First-principles data

When hexagonal YMO (space group P63cm) is calculated with vdW-DF3-opt2, the site-resolved spin magnetic moment of Mn is 3.03 μ_B. When it is measured, the ordered moment is 3.3 μB (for Mn, 10 K, neutron powder diffraction).

When MnIrSn (space group F-43m) is calculated with r2SCANh, the site-resolved spin magnetic moment of Mn is 4.10 μ_B.

We ran vdW-DF-cx on Sm2Mn3Sb4S12 (space group C2/m) (remark: 4f moments left out) and found that its site-resolved spin magnetic moment of Mn is 3.98 μ_B.

We ran r2SCAN+D3 on manganese bismuth telluride (Bi2MnTe4) (space group R-3m) (remark: D3 may have made this false) and found that its site-resolved spin magnetic moment of Mn is 4.47 μ_B. When it is measured, the ordered moment is 4.04 μB (for Mn, 10 K, neutron powder diffraction).